Task: estimate the DFT (PBEsol) result for monoclinic ScYN₂ (C2/m) ([100] axis strained uniaxially by +0.8%) (remark: without LO-TO splitting).
Answer: highest phonon wavenumber at q = 0 (without LO–TO splitting) 607 cm-1

Task: estimate the DFT (PBE) result for tetragonal yttria (P4₂/nnm) (remark: doubtful: it includes the strain energy of another functional's geometry).
Answer: relative total energy (P42/mcm phase taken as zero) 142.1 meV atom⁻¹

Task: estimate the DFT (PBEsol) result for MgTe (F-43m).
Answer: calculated electronic band gap 2.45 eV
In experiments on MgTe (F-43m), the band gap is 3.6 eV.

Task: estimate the vdW-DF-cx result for rhombohedral AlCuNCl (R3m) (remark: doubtful).
Answer: avg. Fermi velocity v_F 2.460 10⁵ m/s

Task: estimate the DFT (PBE) result for LaIr3GeSi (P6/mmm).
Answer: mean atomic volume 17.6 Å^3/atom

Task: estimate the DFT (PBE) result for perovskite BaZrS3 (Pnma) (-3% biaxial strain in the (010) plane).
Answer: calculated minimum direct energy gap 0.839 eV
When unstrained BaZrS3 (perovskite, Pnma) is measured, the band gap is 1.73 eV (direct, UV-Vis and photoluminescence).

Q: What does DFT (PBEsol) give for SnSiC2 (P-4m2) (+3% biaxial strain in the (110) plane)?
A: The strain energy per atom is 20.37 meV atom⁻¹ and the average in-plane stress (tensile positive) is 8.206 GPa.

Q: What does PET-OMat-S (machine-learned potential) give for trigonal ZnCdSeTe (P3m1) ((0001) biaxial strain, ε = -0.5%) (remark: without LO-TO splitting)?
A: The highest phonon wavenumber at q = 0 (without LO–TO splitting) is 170 cm-1.